Crystal; Space group; Functional; Bulk modulus [GPa]; lab value
eulytite-type Bi4Ge3O12; -; vdW-DF-cx; 58; -
B1 Fe1 O4 Pb1; Pnma; PBE+U; 53; -
reedmergnerite (NaSi3BO8); -; B3LYP; 73; bulk modulus = 69.8 GPa (triclinic feldspar, B ordered in T1o, single crystal, 300 K, high-pressure single-crystal X-ray diffraction)
Ga5 Gd3 O12; Ia-3d; rVV10; 154; bulk modulus = 172 GPa (garnet, single crystal, 298 K, from single-crystal stiffnesses)
pyrite FeS2; Pa-3; PBE0; 132; bulk modulus = 142.7 GPa (pyrite, 298 K, adiabatic, from single-crystal constants)
L12 ScAl3; -; PBE; 87; bulk modulus = 99 GPa (L1_2, 298 K)
Ti2InC; P63/mmc; PET-MAD, Reuss's bound at 300 K, on a structure that the potential relaxed and DFT didn't; 130; bulk modulus = 148 GPa (211 MAX phase, hexagonal, powder, 300 K, high-pressure synchrotron XRD in DAC)
tetragonal WSi2; I4/mmm; SCAN; 235; bulk modulus = 222 GPa
chalcopyrite CdGeAs2; I-42d; r²SCAN+D3; 64; bulk modulus = 69.9 GPa (from the measured elastic constants of Hailing et al. 1982)
B1 LiBr; -; r²SCAN+D3; 30; bulk modulus = 23.52 GPa (NaCl structure, ultrasonic)
hexagonal close-packed Os; -; PBEsol, Reuss's bound at 300 K, on the crystal relaxed again in that; 423; bulk modulus = 395 GPa (quasi-hydrostatic, helium pressure medium, high-pressure compression)
B2 NiAl; Pm-3m; r²SCANh; 181; bulk modulus = 166 GPa
α-Li2IrO3; -; HSEsol; 110; bulk modulus = 106 GPa (single crystal, synchrotron single-crystal XRD to 3.8 GPa)
Ba1 F4 Zn1; Cmc21; r²SCANh, Reuss's bound, as under hydrostatic pressure; 59; -
Ti5Si3; P63/mcm; RPBE; 133; bulk modulus = 140 GPa (single crystal, Hill average of elastic constants measured by resonance)
lacunar spinel GaV4S8; F-43m; RPBE; 65; bulk modulus = 116.3 GPa (single crystal, 295 K, single-crystal synchrotron X-ray diffraction in a diamond anvil cell)